Compound, Symmetry, System, Theory, Remark, Result, experiment
trigonal ordered Cd₀.₈₇₅Zn₀.₁₂₅S, "P3m1, no. 156", -, PBEsol, -, density 4.773 g/cm³; average nearest-neighbor distance ⟨d_NN⟩ 2.486 Å; unit-cell parameter a 4.081 Å; lattice parameter c 26.75 Å; avg. NN distance at the S site (4 neighbors) 2.503 Å, -
h-BN, P63/mmc, at 4.5 GPa, LDA, -, theoretical smallest direct gap 3.004 eV, "BN (hexagonal layered, P63/mmc): smallest direct gap = 6.36 eV (film, 300 K, photocurrent excitation spectroscopy)"
rhombohedral Al₁₀CoW, "R3̄, no. 148", -, PET-OMat-S (machine-learned potential), -, ΔH_f -0.12 eV per atom, -
monoclinic ordered W₀.₅Mo₁.₅N, "Cm, no. 8", (001)-plane biaxial strain: -4.5%, PBE, -, density of states N(E) averaged over approximately E_F ± 0.4 eV 0.533 states/eV per atom; energy relative to the unstrained structure 67.17 meV/atom; mean biaxial stress (tension positive) -21.23 GPa, -
tetragonal NbTaNa₂O₆, "P4/mmm, no. 123", -, revTPSS, doubtful, electron band mass 0.38 m₀, -
tetragonal Ga₃NAs₂, "I4̄m2, no. 119", -, HSEsol, -, theoretical smallest direct gap 0.174 eV, -
orthorhombic AlZnCuP₂, "Pmmm, no. 47", -, PBE+D3(BJ), -, density of states at the Fermi level 0.396 states/eV per atom, -
monoclinic AgAlS₂ (silver aluminum disulfide), "Pm, no. 6", -, PBEsol, "doubtful: the average over energy may be far from the value at the Fermi level itself, and can even change the other way", density of states N(E) averaged over approximately E_F ± 0.4 eV 0.409 states/eV per atom, -
CSiO4, F-43m, -, SevenNet-l3i5 (machine-learned potential), -, arithmetic mean of the Voigt and Reuss shear moduli 71.83 GPa; Hill-averaged Young's modulus 192.4 GPa; elastic stiffness coefficient c11 252.8 GPa; elastic stiffness coefficient c12 173.0 GPa; elastic stiffness coefficient c44 106.4 GPa; VRH Poisson's ratio 0.339, -
Fe2Co3Pd3, P4mm, on the lattice of Fe2Co3Ni3, PBEsol, -, average nearest-neighbor distance ⟨d_NN⟩ 2.383 Å; avg. NN distance at the Pd site (12 neighbors) 2.518 Å, -
Sn4Ge3Si3, Imm2, -, PET-OMAD-S (machine-learned potential), -, Debye temperature (elastic) 264.8 K, -
tetragonal WTa₂C₃, "I4/mmm, no. 139", -, optB88-vdW, -, density of states N(E) averaged over approximately E_F ± 0.2 eV 0.388 states/eV per atom, -
Y2ZrO5, Cmcm, -, PBE, -, density 4.569 g/cm³; average nearest-neighbor distance ⟨d_NN⟩ 2.137 Å; unit-cell parameter a 4.127 Å; length of lattice vector b 11.24 Å; lattice parameter c 10.94 Å; avg. NN distance at the Zr site (2 neighbors) 2.036 Å, -
hexagonal In₂Ca, "P6₃/mmc, no. 194", (101̄0)-plane biaxial strain: +1%, PBE, -, density of states N(E) averaged over approximately E_F ± 0.2 eV 0.168 states/eV per atom, -
In3Ga2AlN6, P3m1, +0.5% uniaxial strain along [0001], PBEsol, -, mean ε_trans -0.120 %, -
Sc2GeSiO7, Cm, -, PBE, -, density 3.707 g/cm³; average nearest-neighbor distance ⟨d_NN⟩ 1.764 Å; unit-cell parameter a 6.569 Å; length of lattice vector b 8.702 Å; lattice parameter c 4.863 Å; conventional unit-cell parameter β 102.8 °, -
hexagonal TlZnGd, "P6₃/mmc, no. 194", -, LDA, -, theoretical band gap 0.00 eV, -
K, Im-3m, -, revPBE, -, bulk modulus 3 GPa, bulk modulus = 3.3 GPa (bcc)
rhombohedral YKS₂, "R3̄m, no. 166", -, r²SCAN, -, theoretical band gap 2.74 eV, "YKS2 (R-3m): band gap = 4.01 eV (doped, band edge in photoluminescence excitation)"
eta2-CuAl, -, -, EAM (force field), -, cell volume per atom 13.4 Å^3/atom, volume = 14.03 Å³/atom (diffraction)
trigonal MoReSSe₃, "P3m1, no. 156", -, LDA, doubtful, largest local spin magnetic moment μ_spin 0.000 μ_B, -
cubic ordered CdTe₀.₇₅Se₀.₂₅, "P4̄3m, no. 215", +5.4% [001]/[110] shear strain, LDA, -, electron band mass 0.04 m₀, -
monoclinic VTa₃O₁₀, "Pm, no. 6", (001)-plane biaxial strain: -1%, PBE, -, electron band mass 2.65 m₀, -
tetragonal TaFeSr₂O₆, "P4/mmm, no. 123", under uniaxial strain of +1.5% in the [100] direction, r²SCAN, -, net magnetic moment μ 0.47 Bohr magnetons per atom, -